tetragonal KLiCrO4 (space group I-4) / DFT-PBEsol (remark: doubtful) / electron effective mass 4.72 m_e
monoclinic CoNi2 (space group C2/m), uniaxial strain ε = -1% along [010] / DFT-r2SCAN / density of electronic states g(E) within roughly 0.2 eV on either side of the Fermi level 0.851 states/eV per atom / near-EF spin polarization -68.63 % / highest spin magnetic moment among all atomic sites 1.902 Bohr magnetons
rhombohedral AuInSe2 (space group R-3m) / HISS / calculated bandgap 0.00 eV
tetragonal SrAu3Pb (space group P4/nmm) / SevenNet-0 (machine-learned potential) / average volume per atom 26.0 Å^3/atom
HgGeH6 (space group Fm-3m) / RPA@r²SCAN (remark: doubtful: it includes the strain energy of another functional's geometry) / formation energy per atom 0.56 eV per atom
tetragonal Cu2InBS4 (space group I-4) / DFT-r2SCAN / electron effective mass 0.23 m_e
Pb2MgZn3S6 (space group Pm) / DFT-r2SCAN / calculated direct band gap 2.051 eV
trigonal ZrPtSe2Te2 (space group P-3m1) / r²SCAN+D3(BJ) / density of electronic states g(E) within roughly 0.2 eV on either side of the Fermi level 0.268 states/eV per atom
monoclinic SnPtS4 (space group P2/c) / PET-OMat-S (machine-learned potential) / formation energy per atom -0.41 eV per atom
tetragonal MoCo3 (space group I4/mmm) / PET-OMat-S (machine-learned potential) / formation energy per atom 0.01 eV per atom; vs observed: MoCo3 (P63/mmc): formation enthalpy -21.2 kJ/mol, or -0.05493 eV/atom (298 K, solid-electrolyte emf data)
orthorhombic PdTa2O6 (space group Cmmm) / DFT-PBEsol / formation energy per atom -2.21 eV per atom
orthorhombic dicopper telluride (space group Cmcm), (010) plane strained biaxially by +2% / r²SCAN+D3(BJ) / a-axis lattice constant 4.154 Å / length of lattice vector b 13.89 Å / lattice parameter c 4.041 Å / D_calc 7.257 g/cm3 / average distance from each atom to its closest neighbor 2.506 Å / distance from tellurium to the closest atom in its first coordination shell 2.546 Å; vs observed: unstrained Cu2Te (phase not stated): density 7.27 g/cm³